Calculated properties

Task: estimate the hybrid DFT (HSE06) result for rock-salt TaC [Fm-3m] (+1.5% uniaxial strain along [110]).
Answer: calculated E$_{gap}$ 0.00 eV

Q: What does PET-MAD-S 1.6 (machine-learned potential) give for Zn$_{2}$Ge (zinc germanide) [Fm-3m]?
A: The volume per atom is 17.8 Å³/atom.

Q: What does hybrid DFT (HSE06) give for HfNbC [Pmn21]?
A: The density of states N(E) averaged over approximately E$_{F}$ ± 0.2 eV is 0.297 states/eV per atom.

Task: estimate the DFT (PBEsol) result for PdNiCl$_{6}$ (palladium nickel chloride) [R-3] (remark: not the ground state).
Answer: bulk modulus K 41 GPa

Task: estimate the DFT (PBEsol) result for MgPbCdSnTe$_{4}$ [P2/m] (remark: without LO-TO splitting).
Answer: top zone-centre optical mode 179 cm-1

Q: What does rigid-ion Morse (force field) give for Ni2SiO4 [Fd-3m] (+1.5% biaxial strain in the (111) plane) (remark: without LO-TO splitting)?
A: The top zone-centre optical mode is 872 cm-1.
As measured, unstrained Ni2SiO4 (Fd-3m) has a highest zone-centre phonon of 848 cm⁻¹ (Raman).

Task: estimate the evGW@r2SCAN result for CsH$_{2}$I [Pmmn] (+2.4% biaxial strain in the (001) plane).
Answer: calculated E$_{gap}$ 7.85 eV

Task: estimate the N12-SX result for Hf$_{2}$TiSe$_{3}$Te$_{3}$ [P3m1] (at 2 GPa).
Answer: density of states N(E) averaged over approximately E$_{F}$ ± 0.2 eV 0.169 states/eV per atom